In the lab, Y2O3 (Ia-3) shows a cohesive energy of 7.257 eV per atom (heats of formation). In the lab, Y2O3 (cubic, Ia-3) shows a density of 5 g/cm³ (theoretical density, X-ray and pycnometer).
Task: estimate the r2SCAN meta-GGA result for Y2O3 (space group R-3).
Answer: D_calc 5.00 g/cm3, signed distance to the hull of all other phases (positive above) 29 meV per atom and cohesive energy 7.19 eV per atom

Q: What does r2SCAN meta-GGA give for MnCr2TeS3 (space group Cm)?
A: The E_form is -0.88 eV per atom.

Task: estimate the r2SCAN meta-GGA result for Fe2Ga2GeN5 (space group P1).
Answer: cell volume per atom 11.4 A^3/atom

Measurements on LiPO3 (P21/c) find a volume of 11.91 Å³/atom (diffraction).
Task: estimate the r2SCAN meta-GGA result for LiPO3 (space group I-42d).
Answer: cell volume per atom 11.4 A^3/atom

Task: estimate the HSE06 hybrid DFT result for Sr2BeTeO6 (space group Fm-3m).
Answer: calculated E_gap 3.49 eV

Q: What does r2SCAN+D4 give for C2NS2Br3 (space group P2_1/m)?
A: The net magnetization is 0.00 μ_B/atom.

Q: What does r2SCAN+rVV10 give for Cs3Al4Rh2F21 (space group Cmcm)?
A: The E_form is -3.19 eV per atom.

Task: estimate the r2SCAN meta-GGA result for CsO3 (space group P2_1/m).
Answer: D_calc 3.69 g/cm3, signed distance to the hull of all other phases (positive above) 67 meV per atom and cohesive energy 2.96 eV per atom